- trigonal Se (space group P3_121): HSE06 calculated smallest direct gap 1.799 eV; vs experimental value: smallest direct gap 1.95 eV (at an unstated temperature)